DFT results

With r2SCAN meta-GGA, we obtain for Fe$_{3}$Co$_{2}$Pt$_{4}$Ni [Pmm2, orthorhombic] (remark: without LO-TO splitting) an ω$_{max}$(Γ) of 246 cm^-1. With MACE-MPA-0 (machine-learned potential), we obtain for TiAgAl$_{2}$ [I$\bar{4}$m2, tetragonal] (remark: without LO-TO splitting) an ω$_{max}$(Γ) of 301 cm^-1. With r2SCAN meta-GGA, we obtain for ordered K$_{0.5}$Na$_{0.5}$RuO$_{3}$ [C2/c, monoclinic] (remark: not the ground state; without LO-TO splitting) an ω$_{max}$(Γ) of 901 cm^-1. Calculations on Sr$_{2}$Ga$_{3}$ [Cmcm, orthorhombic] with GGA-PBEsol (remark: without LO-TO splitting) yield an ω$_{max}$(Γ) of 222 cm^-1. With PET-MAD-S 1.6 (machine-learned potential), we obtain for NbMo$_{4}$ [Fmmm, orthorhombic] (remark: without LO-TO splitting) an ω$_{max}$(Γ) of 213 cm^-1. With MACE-MPA-0 (machine-learned potential), we obtain for NbCo$_{4}$Al$_{5}$ [P4/mmm, tetragonal] (remark: without LO-TO splitting) an ω$_{max}$(Γ) of 374 cm^-1. With GGA-PBEsol, we obtain for V$_{3}$Mo$_{3}$Sb$_{2}$ [R32, rhombohedral] (remark: without LO-TO splitting) an ω$_{max}$(Γ) of 268 cm^-1. With PET-OMat-S (machine-learned potential), we obtain for WCrFeAl [F$\bar{4}$3m, cubic] (remark: without LO-TO splitting) an ω$_{max}$(Γ) of 345 cm^-1. Calculations on LaPt2Ge [Cmcm] with PET-OMat-S (machine-learned potential) (remark: without LO-TO splitting) yield an ω$_{max}$(Γ) of 239 cm^-1. Calculations on NbCoAl [Pnma] with MACE-MPA-0 (machine-learned potential) (remark: without LO-TO splitting) yield an ω$_{max}$(Γ) of 334 cm^-1. With PET-OMat-S (machine-learned potential), we obtain for SrCo$_{2}$Sb$_{2}$ [I4/mmm, tetragonal] (remark: without LO-TO splitting) an ω$_{max}$(Γ) of 231 cm^-1. With MACE-MPA-0 (machine-learned potential), we obtain for V$_{2}$Fe$_{3}$Si [P6$_{3}$/mmc, hexagonal] (remark: without LO-TO splitting) an ω$_{max}$(Γ) of 444 cm^-1. Calculations on La$_{2}$Rh$_{2}$In$_{3}$ [C2/m, monoclinic] with GGA-PBEsol (remark: without LO-TO splitting) yield an ω$_{max}$(Γ) of 186 cm^-1. Calculations on BaMnP2Se8 [P-3] with GGA-PBEsol (remark: without LO-TO splitting) yield an ω$_{max}$(Γ) of 434 cm^-1. Calculations on MgPt$_{3}$Ga$_{3}$ [R$\bar{3}$, rhombohedral] with GGA-PBEsol (remark: without LO-TO splitting) yield an ω$_{max}$(Γ) of 275 cm^-1. Calculations on In4PAs3 [Pmn21] with PET-MAD-S 1.6 (machine-learned potential) (remark: without LO-TO splitting) yield an ω$_{max}$(Γ) of 316 cm^-1. With MACE-MPA-0 (machine-learned potential), we obtain for Ir$_{3}$Rh$_{3}$Pt [R$\bar{3}$, rhombohedral] (remark: without LO-TO splitting) an ω$_{max}$(Γ) of 218 cm^-1. Calculations on Cr$_{4}$Ga [I4/m, tetragonal] with GGA-PBEsol (remark: without LO-TO splitting) yield an ω$_{max}$(Γ) of 344 cm^-1. With GGA-PBEsol, we obtain for Ca$_{4}$Mg$_{5}$Sc [P4/mmm, tetragonal] (remark: without LO-TO splitting) an ω$_{max}$(Γ) of 230 cm^-1. Calculations on Ti$_{5}$CrRh$_{4}$ [P4/mmm, tetragonal] with MACE-MPA-0 (machine-learned potential) (remark: without LO-TO splitting) yield an ω$_{max}$(Γ) of 285 cm^-1. Calculations on Cr$_{2}$Rh$_{5}$ [C2/c, monoclinic] with GGA-PBEsol (remark: without LO-TO splitting) yield an ω$_{max}$(Γ) of 273 cm^-1. With PET-OMat-S+D3(BJ) (machine-learned potential), we obtain for BiSbSeTe$_{2}$ [Cm, monoclinic] (remark: without LO-TO splitting) an ω$_{max}$(Γ) of 165 cm^-1. Calculations on NbVO5 [P21/m] with MACE-MPA-0 (machine-learned potential) (remark: without LO-TO splitting) yield an ω$_{max}$(Γ) of 950 cm^-1. Calculations on Hf2Zr2N3 [C2/m] with GGA-PBEsol (remark: without LO-TO splitting) yield an ω$_{max}$(Γ) of 569 cm^-1. With GGA-PBEsol, we obtain for CsCNSe [Pnma, orthorhombic] (remark: without LO-TO splitting) an ω$_{max}$(Γ) of 2059 cm^-1. As measured, CsCNSe (Pnma) has a highest zone-centre phonon of 2057 cm⁻¹ (powder, Raman). With MACE-MPA-0 (machine-learned potential), we obtain for LaPtGa3 [I4mm] (remark: without LO-TO splitting) an ω$_{max}$(Γ) of 208 cm^-1. With GGA-PBEsol, we obtain for Ti$_{4}$CoAg [P4/mmm, tetragonal] (remark: without LO-TO splitting) an ω$_{max}$(Γ) of 328 cm^-1. With GGA-PBEsol, we obtain for ordered Cs$_{0.5}$Rb$_{0.5}$BrF [I4mm, tetragonal] (remark: without LO-TO splitting) an ω$_{max}$(Γ) of 291 cm^-1. Calculations on Zr$_{2}$VFe$_{3}$ [P6$_{3}$/mmc, hexagonal] with MACE-MPA-0 (machine-learned potential) (remark: without LO-TO splitting) yield an ω$_{max}$(Γ) of 265 cm^-1. Calculations on HfNbMn$_{2}$ [Fm$\bar{3}$m, cubic] with GGA-PBEsol (remark: without LO-TO splitting) yield an ω$_{max}$(Γ) of 235 cm^-1. Calculations on Sc$_{2}$CuGa$_{2}$ [P4/mbm, tetragonal] with GGA-PBEsol (remark: without LO-TO splitting) yield an ω$_{max}$(Γ) of 290 cm^-1. Calculations on Hf$_{4}$VN$_{4}$ [I4/m, tetragonal] with PET-OMat-S (machine-learned potential) (remark: without LO-TO splitting) yield an ω$_{max}$(Γ) of 588 cm^-1.